Calculated properties

LDA predicts that RbTlO₂ (space group R3̄m, #166) has an E_f of -1.29 eV atom⁻¹.

PBEsol predicts that LaRuC (space group P4/nmm) has a calculated density of 7.416 g cm⁻³, a mean nearest-neighbour (NN) spacing of 2.396 angstrom, an a-axis lattice constant of 3.710 angstrom, a c lattice constant of 8.197 angstrom and a mean distance d_avg of the 4 nearest atoms from the C site of 2.104 angstrom.

LDA gives defect chalcopyrite ZnGa₂S₄ (space group I4̄, #82) (with the lattice vectors of CdGa₂S₄) a directionally averaged hole effective mass (harmonic mean) of 0.468 mₑ.

PET-OMat-S (machine-learned potential) predicts that ordered In₀.₅Ga₀.₅N (space group P3m1, #156) has a cell volume per atom of 13.9 A^3/atom.

r²SCAN predicts that tetragonal LiInO₂ has a cell volume per atom of 10.9 A^3/atom.

r²SCAN+rVV10 gives In₃N₂As (space group P3m1, #156) a density of electronic states g(E) within roughly 0.2 eV on either side of the Fermi level of 0.145 states/eV per atom, a Drude plasma energy ħω_p averaged over directions of 2.308 eV, an ab-plane unscreened plasma frequency of 2.650 eV, a c-axis unscreened plasma energy of 1.389 eV, a direction-averaged ρλ of 53.44 10⁻¹⁶ Ω m² and a basal-plane resistivity scaling figure of merit (ρ0λ) of 40.95 10⁻¹⁶ Ω m².

PBEsol gives monoclinic Ga₂S₃ (space group Cc, #9) an isotropic shear modulus μ (Hill approximation) of 25.36 GPa, an E_Hill of 61.56 GPa, a ν_VRH of 0.214, a longitudinal sound velocity vl (polycrystalline) of 4.347 km/s, a vt (polycrystal) of 2.623 km/s and a Debye temperature from elastic wave velocities of 311.8 K.

PBEsol gives CaZn₂P₂ (space group P3̄m1, #164) an a-axis lattice constant of 3.987 angstrom, a c lattice constant of 6.732 angstrom, a calculated density of 4.171 g cm⁻³, a mean nearest-neighbour (NN) spacing of 2.506 angstrom, a shortest bond length from P to its first coordination sphere of 2.408 angstrom and a maximum first-shell bond length around phosphorus of 2.503 angstrom. As measured, it has a = 4.038, c = 6.836 Å (diffraction).

GFN1-xTB (tight binding) predicts that ordered Si₀.₅Ge₀.₅ (space group P6̄m2, #187) (biaxially strained by +3.6% in the (0001) plane) has an energy relative to the unstrained structure of 27.42 meV per atom and a ⟨σ∥⟩ (tension positive) of 4.852 GPa.

PBEsol predicts that Heusler TiNi2Ga (space group Fm-3m) has a cell volume per atom of 12.3 A^3/atom. As measured, TiNi2Ga (Fm-3m) has a volume of 12.71 Å³/atom (diffraction).

PBEsol gives rock-salt ScSb a cell volume per atom of 24.4 A^3/atom. In the lab, it shows a volume of 24.87 Å³/atom (diffraction).

GFN1-xTB (tight binding) predicts that CaF2-type CoSi₂ has a cell volume per atom of 13.7 A^3/atom. As measured, it has a volume of 12.87 Å³/atom (diffraction).

PBEsol predicts that SrAgTeF (space group P4/nmm, #129) has a Debye temperature from elastic wave velocities of 225.4 K.

PBEsol predicts that Nb₂MoCN₂ (space group P3m1, #156) has a resistivity ρ at 300 K of 30.7 micro-ohm cm.

PET-OMAD-S (machine-learned potential) predicts that Sc3InN4 (space group Pm-3m) has an incompressibility of 198 GPa.

PBEsol predicts that VPd₂ (space group Immm, #71) has a vt (polycrystal) of 2.951 km/s and a Debye temperature from elastic wave velocities of 409.7 K.

PBE gives dolomite-type SrB2SnO6 (space group R-3) a cell volume per atom of 12.3 A^3/atom. In the lab, it shows a volume of 11.82 Å³/atom (diffraction).

SCAN predicts that LiIr (space group P6̄m2, #187) has a density of electronic states g(E) within roughly 0.2 eV on either side of the Fermi level of 0.619 states/eV per atom.

vdW-DF-cx gives ordered Ge₀.₅Si₀.₅C (space group P4̄m2, #115) (-0.5% axial strain in the [001] direction) an electron band mass of 0.30 mₑ.

PBE gives hcp Na a cell volume per atom of 36.8 A^3/atom. As measured, it has a volume of 37.81 Å³/atom (5 K, diffraction).

PET-OMAD-S (machine-learned potential) predicts that K₃AgCl₄ (space group Pm3̄m, #221) has an incompressibility of 27 GPa.

PBEsol gives beta-LiAl (-1.5% axial strain in the [111] direction) a ρph(300 K) in the ab plane of 30.51 micro-ohm cm, a 300 K lattice-scattering resistivity along c of 38.05 micro-ohm cm, an electron-phonon coupling parameter of 0.274 and an electronic mean free path ℓ at 300 K of 13.20 nm. Measurements on unstrained LiAl (Fd-3m) find a resistivity of 27 μΩ cm (295 K). Measurements on unstrained LiAl (NaTl type, Fd-3m) find a resistivity of 10 μΩ cm (approximate value).

rev-vdW-DF2 predicts that CsCl-type ScAg has a density of electronic states g(E) within roughly 0.2 eV on either side of the Fermi level of 0.838 states/eV per atom and an average electron speed at the Fermi level of 4.336 10⁵ m/s.

AM05 predicts that β1-Cu3Al (space group Fm-3m) (+2.4% biaxial strain in the (001) plane) has a theoretical bandgap energy of 0.00 eV.